{"compound": "orthorhombic NiPdSi2", "space_group": "Pmc2_1, orthorhombic", "method": "DFT (r2SCAN)", "mass per unit volume [g/cm3]": 6.90, "energy above the convex hull of competing phases [meV per atom]": 28, "cohesive energy (E_coh) [eV atom⁻¹]": 4.99, "N(EF) [per eV per atom]": 0.25}
{"compound": "monoclinic MnFe3Ni6", "space_group": "P2_1/m, monoclinic", "method": "DFT (r2SCAN)", "formation energy E_f of the most favorable swap defect between two different elements [eV]": 0.05}
{"compound": "triclinic K2MgWO2(PO4)2", "space_group": "P1, triclinic", "method": "DFT (r2SCAN)", "atomic volume [Å³/atom]": 14.1, "experiment": "volume 14.05 Å³/atom (293 K, diffraction)"}
{"compound": "orthorhombic LaMgGa3O7", "space_group": "Cmm2, orthorhombic", "method": "DFT (r2SCAN)", "r2SCAN electronic dielectric constant": 3.44}
{"compound": "Ba2Cu2Cd2S5", "space_group": "C2/m", "method": "DD-r²SCANH with spin-orbit coupling", "calculated electronic band gap [eV]": 1.89, "experiment": "band gap 2.21 eV (UV-vis diffuse reflectance)"}
{"compound": "monoclinic Hf2Ti3Ge4", "space_group": "P2_1/c, monoclinic", "system": "(30-2) facet", "method": "DFT (r2SCAN)", "surface energy σ [J m-2]": 1.96}
{"compound": "monoclinic hexaindium heptasulfide (In6S7)", "space_group": "P2_1/m, monoclinic", "system": "neutral S vacancy (VS)", "method": "DFT (r2SCAN)", "vacancy-induced Δμ_tot [Bohr magnetons]": 0.00}
{"compound": "B2 LaTl", "system": "(321) facet", "method": "r²SCAN+rVV10", "surface energy σ [J m-2]": 0.95}